Calculated properties

At the MACE-MPA-0+D3(BJ) (machine-learned potential) level, In4PAs2Sb [No. 156] shows a min. optical phonon freq. at Γ (imag. as negative) of 29.74 cm-1.

According to BLYP, W2MoN3 [No. 38] (+1.5% equibiaxial strain in (010)) has a near-Fermi-level density of states (DOS, window half-width ≈ 0.2 eV) of 0.606 states/eV per atom, a total energy per atom referenced to zero strain of 10.13 meV/atom and an average in-plane stress (σxx + σyy)/2 (tensile > 0) of 9.582 GPa.

According to AM05, Pd3Pt2NiGe3 [Pm] has a near-Fermi-level density of states (DOS, window half-width ≈ 0.2 eV) of 0.245 states/eV per atom.

At the RPBE level, W7Nb [No. 12] shows a theoretical band gap of 0.00 eV.

At the PET-OMat-S (machine-learned potential) level, Pb3S2Te [No. 63] shows a ΔHf of -0.46 eV/atom.

At the MACE-MPA-0 (machine-learned potential) level, AuSn2 [No. 225] shows a modulus of rigidity (Hill average) of 13.52 GPa, a polycrystalline Young's modulus (Hill) of 38.05 GPa, an elastic constant C11 of 95.79 GPa, an elastic constant C12 of 53.95 GPa and an elastic constant C44 of 10.03 GPa. As measured, AuSn2 (Pbca) has a Young's modulus of 103 GPa (nanoindentation).

At the GGA-PBEsol level, ordered MgS0.5Se0.5 [No. 115] ([001] axis strained uniaxially by +0.8%) shows an avg. transverse strain εT of -0.332 %.

According to PET-MAD-S 1.6 (machine-learned potential), TaNb2VO10 [No. 6] has an average volume per atom of 13.5 Å3/atom.

According to SevenNet-0 (machine-learned potential), fluorite-type CoSi2 [No. 225] has an average volume per atom of 12.9 Å3/atom. When it is measured, the volume is 12.87 Å³/atom (diffraction).

According to PET-OMat-S (machine-learned potential), HfSi4C5 [No. 156] has a ΔHf of -0.13 eV/atom.

At the r²SCAN level, L10 TiAl shows a product of resistivity and electron mean free path in the ab plane of 8.464 10⁻¹⁶ Ω m² and a c-axis resistivity–mean free path product of 10.61 10⁻¹⁶ Ω m².

According to LDA, rhombohedral KNbO3 has a ΔHf of -2.90 eV/atom. In experiments on KNbO3 (orthorhombic perovskite, Amm2), the formation enthalpy is -1336 kJ/mol (powder, 298 K, oxide melt solution calorimetry with thermochemical cycle).

At the PBE+D3(BJ) level, TiSnS3Se [No. 156] shows a unit-cell parameter a of 3.555 angstrom, a cell parameter along the c axis of 11.69 angstrom, a density of 4.438 g/cm3 and a ⟨dNN⟩ of 2.516 angstrom.

At the GGA-PBEsol level, VN [No. 189] shows a near-Fermi-level density of states (DOS, window half-width ≈ 0.2 eV) of 0.277 states/eV per atom.

At the AM05 level, Cs2LaYZn2Te6 [No. 12] shows a theoretical Eg^dir of 1.508 eV.

According to GGA-PBEsol, CuSnF6 [No. 148] ([0001] axis strained uniaxially by +1%) has a near-Fermi-level density of states (DOS, window half-width ≈ 0.2 eV) of 0.512 states/eV per atom, a spin polarization near the Fermi level of -100 %, a largest local spin magnetic moment μ_spin of 0.768 μB, a total energy per atom referenced to zero strain of 0.338 meV/atom and a tension-positive uniaxial stress of 0.505 GPa.

At the LDA level, Ag5F3I2 [Immm] shows a theoretical band gap of 0.00 eV.

At the PBE+D3(BJ) level, Hf3S4Se2 [P-3m1] (+1.5% biaxial strain in the (0001) plane, other dimensions held) shows a ⟨dNN⟩ of 2.577 angstrom, a smallest first-neighbour distance of selenium of 2.677 angstrom and a d_max from Se to its first coordination shell of 2.677 angstrom.

At the GGA-PBE level, ZnAl2Se4 [No. 82] ([001] axis strained uniaxially by -1%) (remark: without LO-TO splitting) shows a highest optical phonon frequency at Γ of 359 cm-1.

According to PET-OMat-S (machine-learned potential), IrNiGeSi [No. 31] has a K0 of 164 GPa.

According to r²SCAN, ordered In0.375Al0.625N [No. 6] has a min. optical phonon freq. at Γ (imag. as negative) of 82.42 cm-1, a one-third of the trace of the high-frequency dielectric tensor of 5.168 and a directionally averaged long-wavelength refractive index of 2.273.

According to PET-OMat-S (machine-learned potential), KMgP [No. 129] has a modulus of rigidity (Hill average) of 20.36 GPa, a polycrystalline Young's modulus (Hill) of 49.66 GPa, an elastic constant C11 of 72.04 GPa, an elastic constant C12 of 8.99 GPa, an elastic constant C13 of 16.64 GPa and an elastic constant C33 of 41.89 GPa.

According to vdW-DF-C09, SnWSe4 [No. 10] (4 GPa) has an average volume per atom of 22.0 Å3/atom.

According to GLLB-SC, Ga3AlP2As2 [No. 6] (-0.8% equibiaxial strain in (001)) has a theoretical Eg^dir of 1.997 eV.

At the GGA-PBEsol level, MgSnN2 [P3m1] (at 10 GPa) shows a unit-cell parameter a of 3.349 angstrom, a cell parameter along the c axis of 5.389 angstrom, a density of 5.424 g/cm3, a ⟨dNN⟩ of 2.006 angstrom, a smallest first-neighbour distance of magnesium of 2.013 angstrom and a d_max from Mg to its first coordination shell of 2.066 angstrom.

According to mBJ, AlBN2 [No. 156] (remark: doubtful) has a me* of 1.13 m₀.

At the GGA-PBE level, Sc2YLuO6 [No. 6] shows a me* of 0.94 m₀.

According to MACE-MPA-0 (machine-learned potential), Ni2InSb [Fm-3m] has an average volume per atom of 16.4 Å3/atom.

At the HSEsol level, Zr2SnTiO8 [No. 121] shows a theoretical Eg^dir of 3.566 eV.

According to SevenNet-0 (machine-learned potential), V6GeAl [No. 200] has a ΔHf of -0.24 eV/atom.

At the LDA level, Zr3CN [R3c] shows a near-Fermi-level density of states (DOS, window half-width ≈ 0.2 eV) of 0.751 states/eV per atom, a modulus of rigidity (Hill average) of 102.4 GPa, a polycrystalline Young's modulus (Hill) of 263.7 GPa, an elastic constant C11 of 338.4 GPa, an elastic constant C12 of 157.6 GPa and an elastic constant C13 of 126.9 GPa.

At the rSCAN level, B1 HfN (remark: without LO-TO splitting) shows a highest optical phonon frequency at Γ of 505 cm-1.